Computed values

## Ba2Zn11Mn2As2Te6Se6 [P-4m2]
hybrid DFT (HSE06) results
calculated VBM–CBM gap: 1.30 eV

## orthorhombic LaBiFe2O6 [Pmc2_1, orthorhombic]
DFT (r2SCAN) results
calculated VBM–CBM gap: 1.75 eV
experimental value: LaBiFe2O6 (orthorhombic perovskite, Pnma): band gap = 2.17 eV (ceramic, UV-Vis-NIR diffuse reflectance)

## RbAg(NO3)F [P-6m2]
GW (G₀W₀@r2SCAN) results
calculated VBM–CBM gap: 4.81 eV

## BaZr4Si2 [P42/mnm]
DFT (r2SCAN) results
calculated VBM–CBM gap: 0.00 eV

## tetragonal TbSn3Bi5 [P4/mmm, tetragonal]
r2SCAN+rVV10 results
remark: 4f levels left out
calculated VBM–CBM gap: 0.00 eV

## triclinic Pb3YbSn2S8 [P1, triclinic]
hybrid DFT (HSE06) results
calculated VBM–CBM gap: 1.31 eV

## orthorhombic Be2SiO4 [Pnnm, orthorhombic]
hybrid DFT (HSE06) results
calculated VBM–CBM gap: 7.81 eV
experimental value: Be2SiO4 (R-3): band gap = 8.5 eV (single crystal, 300 K, estimate from VUV reflection and luminescence excitation spectra)

## La2O3 [R-3c]
hybrid DFT (HSE06) results
calculated VBM–CBM gap: 5.16 eV
experimental value: La2O3 (P-3m1): band gap = 6.0 eV (indirect, approximate)

## orthorhombic FrNdCdPo2Te [Cmcm, orthorhombic], start: r²SCAN
GW (G₀W₀@r2SCAN) results
remark: 4f levels left out
calculated VBM–CBM gap: 2.20 eV

## hexagonal Pd6Sn2Ge [P-6, hexagonal]
DFT (r2SCAN) results
calculated VBM–CBM gap: 0.00 eV

## monoclinic KLiO2 [P2_1/m, monoclinic]
hybrid DFT (HSE06) results
calculated VBM–CBM gap: 4.36 eV

## tetragonal SrCu2S2 [I4_1/amd, tetragonal]
hybrid DFT (HSE06) results
calculated VBM–CBM gap: 3.07 eV

## orthorhombic La2SiO4 [Cmcm, orthorhombic]
DFT (r2SCAN) results
calculated VBM–CBM gap: 1.01 eV

## hexagonal CrF3 [P6_322, hexagonal]
r2SCAN+U+rVV10 results
calculated VBM–CBM gap: 3.64 eV

## orthorhombic FeCo2Rh3 [Cmmm, orthorhombic]
DFT (r2SCAN) results
calculated VBM–CBM gap: 0.00 eV

## rhombohedral Ni2FeSbO6 [R3, rhombohedral]
r2SCAN+U results
calculated VBM–CBM gap: 2.32 eV

## monoclinic Nb2Cu2B [P2_1/m, monoclinic]
DFT (r2SCAN) results
calculated VBM–CBM gap: 0.00 eV

## Mo2FeAl8 [C2/m]
DFT (r2SCAN) results
calculated VBM–CBM gap: 0.00 eV

## rhombohedral AuNbN2 [R-3m, rhombohedral]
DFT (r2SCAN) results
calculated VBM–CBM gap: 0.36 eV

## Rb4AuInSn3 [Cc]
DFT (r2SCAN) results
calculated VBM–CBM gap: 0.69 eV

## Au3HSe2O8 [C2/m]
hybrid DFT (HSE06) results
calculated VBM–CBM gap: 2.59 eV

## CuMgMnPtSe4 [P3m1]
r2SCAN+rVV10 results
calculated VBM–CBM gap: 0.00 eV

## tetragonal Mg12Ni3O16 [I4/mmm, tetragonal]
r2SCAN+U results
calculated VBM–CBM gap: 0.49 eV

## tetragonal SrLa2ZnO5 [P42_12, tetragonal]
DFT (r2SCAN) results
calculated VBM–CBM gap: 3.96 eV

## vaterite LuBO3 [C2/c]
DD-r2SCANH with spin-orbit coupling results
calculated VBM–CBM gap: 8.83 eV

## orthorhombic SrGePN3 [Pna2_1, orthorhombic]
DFT (r2SCAN) results
calculated VBM–CBM gap: 2.25 eV

## low-temperature tetragonal Pr2NiO4
r2SCAN+U results
remark: 4f levels left out
calculated VBM–CBM gap: 2.43 eV

## orthorhombic Cu3SnS4 [Pmm2, orthorhombic]
r2SCAN+rVV10 results
calculated VBM–CBM gap: 0.00 eV
experimental value: Cu3SnS4 (phase not stated): optical gap = 1.47 eV (film)

## NaFeBr4 [P212121]
r2SCAN+U+rVV10 results
calculated VBM–CBM gap: 2.21 eV

## tetragonal TiO(NO3)2 [I-4, tetragonal]
r2SCAN+rVV10 results
calculated VBM–CBM gap: 3.24 eV

## MgSc4ON4 [I4/m]
hybrid DFT (HSE06) results
calculated VBM–CBM gap: 1.80 eV

## monoclinic SmBiMn2Si2O10 [C2, monoclinic]
hybrid DFT (HSE06) results
remark: 4f levels left out
calculated VBM–CBM gap: 3.67 eV